Simulation summary

hexagonal close-packed Os was studied in GGA-PBEsol, where its elastic constant C13 equals 234.7 GPa, its elastic constant C33 equals 894.1 GPa, its elastic constant C44 equals 277.1 GPa, its Poisson's ratio (Hill average) equals 0.231, its longitudinal speed of sound in a polycrystal equals 5.975 km/s and its transverse speed of sound in a polycrystal equals 3.533 km/s. As measured, it has a C13 of 217.8 GPa (single crystal, 300 K), a C33 of 819.9 GPa (single crystal, 300 K), a C44 of 259.2 GPa (single crystal, 300 K), a Poisson's ratio of 0.25 (hcp), a longitudinal speed of sound of 5750 m/s (polycrystal, 293 K) and a transverse speed of sound of 3340 m/s (hcp).
ordered NbAs0.5P0.5 (P-6m2, hexagonal) was studied in MACE-MPA-0 (machine-learned potential), where its volume equals 16.4 Å³ per atom.
Ti3SiO8 (C2/m, monoclinic) was studied in GGA-PBE, where its calculated smallest direct gap equals 1.430 eV.
Within LDA, ordered Ge0.4Si0.6 (R-3m, rhombohedral) (+4.5% equibiaxial strain in (11-20)) is found to have an energy relative to the unstrained cell of 48.16 meV/atom and a mean in-plane stress, positive in tension of 7.807 GPa.
Within EAM (force field), MgCu2-type ZrW2 (-3.6% equibiaxial strain in (001)) (remark: without LO-TO splitting) is found to have a highest zone-center phonon of 286 cm⁻¹.
WO3 (Pbcm, orthorhombic) was studied in GGA-PBEsol (remark: doubtful), where its calculated smallest direct gap equals 1.229 eV. Experiment gives WO3 (P21/c) a smallest direct gap of 3.5 eV (direct optical gap, photoelectrochemical).
PbSi4Ge5 (I-4m2, tetragonal) was studied in PET-OMAD-S (machine-learned potential) (remark: without LO-TO splitting), where its highest zone-center phonon equals 386 cm⁻¹.
Within PBEsol+D3(BJ), LiBeAs (P4/nmm, tetragonal) (biaxially strained by +2.25% in the (110) plane, cell otherwise fixed) (remark: without LO-TO splitting) is found to have a highest zone-center phonon of 568 cm⁻¹.
TaNbCN (P3m1) was studied in r²SCAN, where its volume equals 13.5 Å³ per atom.
Within PET-OMAD-S (machine-learned potential), TeSe (P4/mmm) (-0.75% uniaxial strain along [110]) is found to have a lowest optical phonon at the zone centre (negative if imaginary) of 94.41 cm⁻¹.
Within GGA-PBE, ordered ZnS0.875Se0.125 (Pm, monoclinic) is found to have a shortest distance from S to its first shell of neighbours of 2.340 Å and a longest distance from S to its first shell of neighbours of 2.380 Å.
CoNiSi4 (R-3m) (+1.5% uniaxial strain along [11-20]) was studied in optB88-vdW (remark: doubtful: it includes the strain energy of another functional's geometry), where its energy relative to the unstrained cell equals -0.286 meV/atom.
Within PBE0@PBE, a sheet of ZrNCl (uniaxial strain of +1.5% in the sheet plane, transverse to the shortest primitive vector, no Poisson relaxation) is found to have a calculated smallest direct gap of 4.036 eV.
Within GGA-PBEsol, KN3 (P4/mmm, tetragonal) is found to have an electron effective mass of 0.69 electron masses.
Within AM05, SiGe (Pmma) (-2% biaxial strain in the (010) plane) (remark: without LO-TO splitting) is found to have a highest zone-center phonon of 502 cm⁻¹. Experiment gives Si0.5Ge0.5 (diamond-type random alloy, Fd-3m) a highest zone-centre phonon of 490 cm⁻¹ (film, 300 K, Raman scattering).
Within GGA-PBEsol, Mg2Pb (Fm-3m) (on the lattice of Mg2Sn) is found to have a lowest optical phonon at the zone centre (negative if imaginary) of 185.7 cm⁻¹.